First-principles data

At the DFT-r2SCAN level, tetragonal AlCoMn (I4mm, tetragonal) (lattice parameters set to MnCoGa values) shows a density of states within about 0.2 eV of the Fermi energy of 0.175 states/eV per atom, an average electron speed at the Fermi level of 9.107 10⁵ m/s, a near-E_F spin polarization of 91.46 % and a maximum spin magnetic moment on a single atom of 3.604 Bohr magnetons. At the DFT-PBEsol level, trigonal In2CuNi2 (P-3m1, trigonal) (-3% biaxial strain parallel to (0001)) shows a volume of 15.0 Å^3/atom. According to DFT-r2SCAN, tetragonal MgBa2S2Br2 (I4/mmm, tetragonal) (+3.6% biaxial strain parallel to (001)) has a volume of 30.8 Å^3/atom. According to DFT-r2SCAN, C49 ZrSi2 (+2% biaxial strain parallel to (010)) has a volume of 17.2 Å^3/atom. Experimentally, unstrained ZrSi2 (Cmcm) has a volume of 16.79 Å³/atom (diffraction). At the DFT-HSE06 level, PbBiAsSe5 (P-1) shows a volume of 30.1 Å^3/atom. According to BLYP, rhombohedral PbVO2 (R-3m, rhombohedral) has a density of states within about 0.2 eV of the Fermi energy of 0.993 states/eV per atom, an average electron speed at the Fermi level of 2.059 10⁵ m/s, a near-E_F spin polarization of 91.52 % and a maximum spin magnetic moment on a single atom of 1.672 Bohr magnetons. At the DFT-HSE06 level, trigonal Sn4InAg2Au (P-3m1, trigonal) shows a calculated VBM–CBM gap of 0.00 eV. According to BEEF-vdW, monoclinic CdPtIr5La2 (Cm, monoclinic) (under 10 GPa) has a calculated VBM–CBM gap of 0.00 eV.